B1 InN by optB88-vdW → volume 13 Å³ per atom [measured: InN (P63mc): volume = 15.39 Å³/atom (diffraction)]
SnGeO3 (R3) by r²SCAN+rVV10 → volume 15 Å³ per atom
ordered Hf0.5Ti0.5O2 (I4_1md) by PET-MAD-S 1.6 (machine-learned potential) → volume 11 Å³ per atom
Li2RbSeCl (I4mm) by PET-OMAD-S (machine-learned potential) → volume 24 Å³ per atom
AuAs (Cmcm) by PET-MAD-S 1.6 (machine-learned potential) (remark: doubtful: it relaxed to a cell whose proportions differ from the given one's by over 8%) → volume 21 Å³ per atom
Cu5ZrSb (P4/mmm) by r2SCAN → volume 16 Å³ per atom
SnGeSi4 (P3m1), at 4 GPa by GFN1-xTB (tight binding) → volume 23 Å³ per atom
SrY2P (R-3m) by MACE-MPA-0 (machine-learned potential) → volume 34 Å³ per atom
AgAt (F-43m) by HISS → volume 39 Å³ per atom
ScCo3B2 (P6/mmm) by vdW-DF-cx → volume 10 Å³ per atom [measured: volume = 10.23 Å³/atom (diffraction)]
PdCuZr4As6 (I-42m) by r2SCAN → volume 19 Å³ per atom
Pd3Cu2Ge (Cmmm), -2% uniaxial strain along [010] by SOGGA → volume 13 Å³ per atom
ordered Zn0.5Hg0.5Se (Cm), +2% uniaxial strain along [001] by MACE-MPA-0 (machine-learned potential) → volume 27 Å³ per atom
HfTiNb8 (Cmmm) by rev-vdW-DF2 → volume 18 Å³ per atom
IrHfCa (P4/nmm) by PBEsol → volume 24 Å³ per atom
AgCNSe (Pnnm) by PET-OMat-S (machine-learned potential) → volume 24 Å³ per atom